First-principles data

Formula & Space group & System & experimental value & Theory & Remark & Result \\
\hline
La-Pd-Ag compound LaPd$_{4}$Ag$_{2}$ & I4/mmm & - & - & HSEsol+SOC & - & electronic DOS in a window of about ±0.2 eV centered on the Fermi energy 0.332 states/eV per atom \\
manganese mercury selenide MnHg$_{3}$Se$_{4}$ & P$\bar{4}$2m & - & - & LDA & - & magnetic moment 0.00 Bohr magnetons per atom \\
aluminum vanadium chloride AlVCl$_{6}$ & R$\bar{3}$ & - & - & SCAN & doubtful: it includes the strain energy of another functional's geometry & heat of formation -1.61 eV per atom \\
sodium zinc iridium hydride NaZnIrH$_{6}$ & F$\bar{4}$3m & - & - & MACE-MPA-0 (machine-learned potential) & - & cell volume per atom 8.5 Å3/atom \\
CaLaNi2Si4 & Amm2 & at 6 GPa & - & HSE06 & - & electronic DOS in a window of about ±0.2 eV centered on the Fermi energy 0.307 states/eV per atom \\
TiTaSb & I4/mmm & +5.4% shear strain between [001] and [110] & - & PBEsol+DMFT & - & largest screened d-shell local moment in the paramagnetic phase 0.234 Bohr magnetons; largest equal-time local magnetic moment of any d shell 1.690 Bohr magnetons; effective mass enhancement 1.223 \\
hafnium iridium boride HfIr$_{2}$B$_{2}$ & I4/mmm & cell parameters taken from HfCo$_{2}$B$_{2}$ & - & r2SCAN+rVV10 & - & calculated E$_{gap}$ 0.00 eV \\
Fe-Zn-Al compound FeZnAl & Fmm2 & - & - & HSE06 & - & magnetic moment 0.62 Bohr magnetons per atom \\
magnesium carbodiimide & P6$_{3}$/mmc & uniaxially strained by -2.4% along [1$\bar{1}$00] & - & SevenNet-l3i5 (machine-learned potential) & - & cell volume per atom 11.0 Å3/atom \\
Zn$_{2}$SeCl$_{2}$ & P$\bar{3}$m1 & - & - & LDA & without LO-TO splitting & highest Γ-point phonon frequency 268 cm⁻¹ \\
VSnS$_{2}$Se$_{2}$ & P$\bar{3}$m1 & (0001) biaxial strain, ε = -2% & - & rVV10 & - & strain perpendicular to the (0001) plane 1.759 % \\
Ta-Nb-Mo-Rh compound TaNbMoRh & F$\bar{4}$3m & - & - & HSE06 & - & electronic DOS in a window of about ±0.2 eV centered on the Fermi energy 0.793 states/eV per atom; average v$_{F}$ 4.021 10⁵ m/s \\
FePSe & Pmn2$_{1}$ & - & - & PBEsol+SOC & - & electronic DOS in a window of about ±0.2 eV centered on the Fermi energy 0.490 states/eV per atom; highest spin moment of any atom 0.752 Bohr magnetons; max. abs. orbital moment on a single atom 0.020 Bohr magnetons \\
lithium zinc nitride & F$\bar{4}$3m & uniaxially strained by +1% along [111] & unstrained LiZnN (F-43m): volume = 9.67 Å³/atom (diffraction) & SCAN & - & cell volume per atom 9.6 Å3/atom \\
Li2ZnGeTe4 & I-42m & - & - & r2SCAN+SOC & - & heat of formation -0.59 eV per atom \\
platinum cobalt germanide PtCo$_{3}$Ge$_{2}$ & P4mm & - & - & r2SCAN & - & cell volume per atom 13.1 Å3/atom \\